Sr2Bi2Te5 in P-3m1 by vdW-DF-cx (remark: without spin-orbit coupling) => calculated VBM–CBM gap 0.56 eV
sodium trivanadate (NaV3O8) in P2_1/m by r2SCAN => V/N 13.1 Å3/atom [experiment: volume = 14.65 Å³/atom (diffraction)]
Sc4V23PdGe24 in C2 by r2SCAN => D_calc 6.75 g cm⁻³, ΔE vs. competing phases 21 meV per atom, atomization energy per atom 4.70 eV atom⁻¹, N(EF) 0.32 per eV per atom
2H-CuAlO2 in P63/mmc by r2SCAN+rVV10 (remark: no self-trapped carrier was found) => STH binding energy 0.00 eV
α-lithium aluminum hexahydride by HSE06 => calculated VBM–CBM gap 4.67 eV
Ba3Sn2 in P4/mbm by r2SCAN+rVV10 => V/N 42.2 Å3/atom
Sr2ZnP2 in Cmc2_1 by r2SCAN+rVV10 => bulk modulus 52 GPa
LiTa3O8 in P2, ion: Cu, by: interstitial, directions: 1 by r2SCAN (on a learned potential's structures, which DFT didn't relax again where its forces were small, with any size correction from that potential's own relaxations) => Em (Cu_i, lowest-barrier path) 0.593 eV
Mo3MnB4 in Pm, (100) surface by r2SCAN => surface energy per unit area 2.89 J m-2
(121)-oriented orthorhombic calcium zirconate surface by r2SCAN+rVV10 => surface energy per unit area 1.56 J m-2
Th3NbC4 in Pm-3m by r2SCAN+rVV10 => ΔHf -0.23 eV atom⁻¹
ordered In0.125Ga0.875N in Cm by r2SCAN+rVV10 => V/N 11.8 Å3/atom
FeMoO4Cl in P4/nmm by r2SCAN+U+rVV10 => elastic shear modulus 19 GPa, Young's modulus E 50 GPa
(111)-oriented ScPt7 surface in Fm-3m by r2SCAN => surface energy per unit area 1.65 J m-2
tin(IV) bromide (SnBr4) in P2_1/c, Se-for-Br substitution by r2SCAN+rVV10, against HSE06's band edges => depth of the deepest CTL from the closest band edge 1.51 eV, EC − ED 2.61 eV, dopant acceptor ionisation energy from the valence-band edge 2.14 eV
Ta5Ga3 in I4/mcm, (301) surface by r2SCAN => surface energy per unit area 2.54 J m-2
Sr3Au8Sn3 in Pnnm by r2SCAN => elastic shear modulus 23 GPa, Young's modulus E 62 GPa
γ-dicalcium silicate by r2SCAN+rVV10 => equilibrium crystal shape (ECS) elongation 1.06, equilibrium morphology flatness 1.063, surface area fraction of the dominant form on the equilibrium crystal shape 26 %, Wulff-shape surface energy Σγ_hkl A_hkl/ΣA_hkl 1.31 J m-2, formation energy E_f of 5 nm NPs -3.232 eV atom⁻¹, sphericity Ψ of the equilibrium particle shape 0.95
Ta4Ni9Cu3 in Pmm2 by r2SCAN => elastic shear modulus 82 GPa, Young's modulus E 219 GPa
ThNi2 in P6/mmm, (10-12) surface, no spin by r2SCAN => surface energy per unit area 1.54 J m-2
Ce2Mn3Cu9As7 in P-6 by r2SCAN => V/N 16.1 Å3/atom [experiment: volume = 16.21 Å³/atom (173 K, diffraction)]
InNb3O9 in P2_1, neutral O vacancy defect, O-rich chemical potentials by r2SCAN => E_f 4.46 eV
CoGa7Mo8O32 in Fmm2 by r2SCAN+U => elastic shear modulus 106 GPa, Young's modulus E 274 GPa
GaTiTaO6 in P4_2nm by r2SCAN => ΔHf -2.88 eV atom⁻¹